MACE-MPA-0 (machine-learned potential) predicts that rhombohedral VNbCB (space group No. 160) has a bulk modulus B of 280 GPa.

DFT (PBEsol) gives MgGeN2 (space group P3m1) (+1.5% biaxial strain in the (0001) plane) a bulk modulus B of 124 GPa.

DFT (PBE) gives cubic NaLiS (sodium lithium sulfide) (space group No. 216) a bulk modulus B of 33 GPa.

PET-OMat-S+D3(BJ) (machine-learned potential) predicts that rhombohedral AlScIn2N4 (aluminum scandium indium nitride) (space group No. 160) has a bulk modulus B of 194 GPa.

MACE-MPA-0 (machine-learned potential) gives trigonal WMoCAl (space group No. 156) a bulk modulus B of 214 GPa.

DFT (PBEsol) gives rhombohedral ScAlN2 (scandium aluminum nitride) (space group No. 166) a bulk modulus B of 233 GPa.

PET-OMat-S (machine-learned potential) gives tetragonal RuIrCuAg intermetallic (space group No. 99) a bulk modulus B of 172 GPa.

PET-OMat-S (machine-learned potential) gives tetragonal Ti3NbN4 (titanium niobium nitride) (space group No. 123) a bulk modulus B of 274 GPa.

MACE-MPA-0 (machine-learned potential) gives cubic TaW7 intermetallic (space group No. 229) a bulk modulus B of 356 GPa.

DFT (r2SCAN) gives CsCl-type CaPd (space group Pm-3m) a bulk modulus B of 61 GPa.

DFT (PBEsol) predicts that Hf4Ni4Sn3Ge (space group P-43m) has a bulk modulus B of 144 GPa.

DFT (PBEsol) gives cubic Na2O (sodium oxide) (space group No. 225) a bulk modulus B of 49 GPa. As measured, it has a bulk modulus of 55.6 GPa (synchrotron powder X-ray diffraction in a diamond anvil cell).

PET-OMAD-S (machine-learned potential) gives fergusonite LaNbO4 (space group No. 15) a bulk modulus B of 117 GPa. Experimentally, LaNbO4 (C2/c) has a bulk modulus of 111 GPa (high-pressure study to 3.3 GPa).

DFT-LDA predicts that Ba3CdO4 (space group Pm-3m) has a bulk modulus B of 92 GPa.

PET-OMat-S+D3(BJ) (machine-learned potential) predicts that YInN2 (space group R-3m) has a bulk modulus B of 163 GPa.

SevenNet-0 (machine-learned potential) predicts that hexagonal W2TaC3 (tungsten tantalum carbide) (space group No. 187) has a bulk modulus B of 334 GPa.

DFT (PBEsol) gives CsCl-type RuAl a bulk modulus B of 220 GPa. As measured, it has a bulk modulus of 208 GPa.

DFT (PBEsol) gives orthorhombic HfPtSi (hafnium platinum silicide) (space group No. 62) a bulk modulus B of 210 GPa.

PET-OMAD-S (machine-learned potential) gives cubic Ru3Pd intermetallic (space group No. 221) a bulk modulus B of 290 GPa.

DFT (PBEsol) predicts that Ga2PSb (space group I-42d) has a bulk modulus B of 66 GPa.

DFT (PBEsol) gives trigonal Pb2ZnTe3 (lead zinc telluride) (space group No. 164) a bulk modulus B of 49 GPa.

DFT (PBEsol) gives cubic Nb3V intermetallic (space group No. 225) a bulk modulus B of 182 GPa.

DFT (PBEsol) predicts that monoclinic YNbO4 has a bulk modulus B of 155 GPa.

DFT (PBEsol) predicts that B2 MgAg (space group Pm-3m) (at 5 GPa) has a bulk modulus B of 95 GPa. Measurements on MgAg (Pm-3m) at ambient pressure find a bulk modulus of 66.2 GPa (single crystal, 250 K, adiabatic).

DFT (PBEsol) gives tetragonal W3Mo intermetallic (space group No. 123) a bulk modulus B of 313 GPa.

MACE-MPA-0 (machine-learned potential) predicts that B2 CuSc (space group Pm-3m) has a bulk modulus B of 79 GPa.

DFT (PBEsol) gives ε-TiH2 (space group I4/mmm) (at 6 GPa) a bulk modulus B of 174 GPa. When TiH2 (I4/mmm) is measured, the bulk modulus is 142 GPa (powder, synchrotron X-ray diffraction to 90 GPa).

GFN1-xTB (tight binding) predicts that rhombohedral In2PAs (space group No. 166) has a bulk modulus B of 96 GPa.

PET-OMAD-S (machine-learned potential) gives tetragonal Al3GaN4 (aluminum gallium nitride) (space group No. 115) a bulk modulus B of 191 GPa.

DFT (PBEsol) gives rock-salt CaS (pressure: 1 GPa) a bulk modulus B of 66 GPa. In experiments on CaS (Fm-3m) at ambient pressure, the bulk modulus is 64 GPa.

DFT (PBE) gives rock-salt CsF (space group Fm-3m) a bulk modulus B of 25 GPa. As measured, it has a bulk modulus of 23.5 GPa (NaCl structure, 298 K, adiabatic).

DFT (PBEsol) predicts that trigonal GaAlN2 (gallium aluminum nitride) (space group No. 156) has a bulk modulus B of 196 GPa.